Computed values

Compound & Space group & System & experimental value & Theory & Remark & Calculated bandgap energy [eV] \\
\hline
In$_{2}$Te$_{3}$ & Imm2 & on the r2SCAN+rVV10 structure & In2Te3 (F-43m): band gap 1.0 eV (298 K) & G0W0 from PBE & - & 0.91 \\
Sm$_{2}$Ti$_{2}$O$_{5}$S$_{2}$ & I4/mmm & on the r2SCAN structure & band gap 2.0 eV (approximate value) & LAK & 4f levels left out & 1.42 \\
BSb & F$\bar{4}$3m & - & - & LAK & - & 1.17 \\
Ca$_{12}$Al$_{14}$O$_{33}$ & I$\bar{4}$ & - & Ca12Al14O33 (C12A7, I-43d): band gap 7.0 eV & r²SCAN0 & - & 4.08 \\
FeV2O4 & Fd-3m & - & - & BLYP & - & 0.00 \\
Ba2BiInSe5 & Cmc21 & on the r2SCAN+rVV10 structure & optical gap 1.4 eV (powder, 298 K, diffuse reflectance) & B3LYP & - & 2.10 \\
rock-salt MnS & - & on the r2SCAN structure & - & HISS & - & 3.61 \\
Cs$_{2}$CdGe$_{3}$S$_{8}$ & P2$_{1}$2$_{1}$2$_{1}$ & - & band gap 3.38 eV (orthorhombic) & r²SCAN0 & - & 4.54 \\
olivine Mg$_{2}$SiO$_{4}$ & - & on the r2SCAN structure & band gap 8.8 eV (forsterite) & QSGW with the vertex & - & 9.48 \\
CoFe$_{2}$O$_{4}$ & Imma & - & - & PBE0 & - & 2.83 \\
YbTe & Fm$\bar{3}$m & on the r2SCAN+rVV10 structure & band gap 1.7 eV (lower end of a quoted experimental range) & PBEsol with Hubbard-I f levels & probably, if the other bands' is wider than in PBEsol & 1.40 \\
CsInTe2 & C2/c & - & CsInTe2 (I4/mcm): band gap 2.16 eV & vdW-DF-cx & - & 1.43 \\
Ba$_{2}$YGaTe$_{5}$ & Cmc2$_{1}$ & - & band gap 1.08 eV (powder, diffuse reflectance) & GGA-PBEsol & - & 0.32 \\
RbSc(SeO$_{3}$)$_{2}$ & P6$_{3}$mc & - & optical gap 4.9 eV (298 K, UV-vis diffuse reflectance) & HSE & - & 6.00 \\
InSb$_{2}$Se$_{4}$Br & C2/m & on the r2SCAN+rVV10 structure & band gap 1.35 eV (UV-vis diffuse reflectance) & DD-RSH-CAM with spin-orbit coupling & - & 1.57 \\
Na2Ta4O11 & R-3c & - & band gap 4.1 eV (powder, UV-vis diffuse reflectance) & HSE & - & 5.07 \\
LaCuOTe & P4/nmm & on the r2SCAN structure & band gap 2.29 eV (powder, 293 K, diffuse reflectance) & HSE06 with spin-orbit coupling & - & 1.98 \\
CsTa₃O₆(SeO₃)₂ & P-3m1, #164 & on the r2SCAN structure & - & HSE & - & 4.14 \\
ilmenite NaBiO$_{3}$ & - & on the r2SCAN structure & band gap 2.53 eV & HLE17 & - & 1.68 \\
P-phase NaNbO$_{3}$ & Pbcm & - & band gap 3.3 eV (perovskite) & optB88-vdW & - & 2.44 \\
rhombohedral CsGeCl$_{3}$ & R3m & - & - & vdW-DF2 & - & 2.01 \\
willemite-type Zn$_{2}$GeO$_{4}$ & - & on the r2SCAN structure & band gap 4.68 eV & B3LYP & - & 4.33 \\
Tb$_{4}$GaSbS$_{9}$ & Aea2 & on the r2SCAN structure & band gap 2.44 eV (orthorhombic) & G0W0 from r²SCAN & 4f levels left out & 3.51 \\
Tl4CdI6 & P4/mnc & on the r2SCAN+rVV10 structure & band gap 2.8 eV & r²SCAN0 & - & 3.52 \\
pyrite-type OsS2 & Pa-3 & - & optical gap 2.0 eV (pyrite, polycrystal) & r²SCAN+D4 & - & 0.15 \\
monoclinic KZn₄(BO₃)₃ & P2/c, #13 & - & - & rev-vdW-DF2 & - & 2.80 \\
hexagonal InGaO$_{3}$ & P6$_{3}$/mmc & on the r2SCAN structure & InGaO3 (β-Ga2O3 type, C2/m): band gap 3.3 eV (approximate) & HSE06 with spin-orbit coupling & - & 3.28 \\
chalcopyrite CdGeP2 & I-42d & on the r2SCAN structure & band gap 1.72 eV (chalcopyrite, 300 K, direct, undoped) & mBJ & - & 1.74 \\
cristobalite-like BPO$_{4}$ & - & - & - & r²SCAN & - & 8.26 \\
crednerite CuMnO$_{2}$ & - & - & - & HSE06+D3 & - & 2.21 \\
alpha-P4S3 & Pnma & - & - & GGA-PBE & - & 2.81 \\
cubic Cs$_{2}$AgBiCl$_{6}$ & - & on the r2SCAN+rVV10 structure & band gap 2.77 eV (elpasolite (double perovskite), powder, indirect) & LC-ωPBE & - & 7.44 \\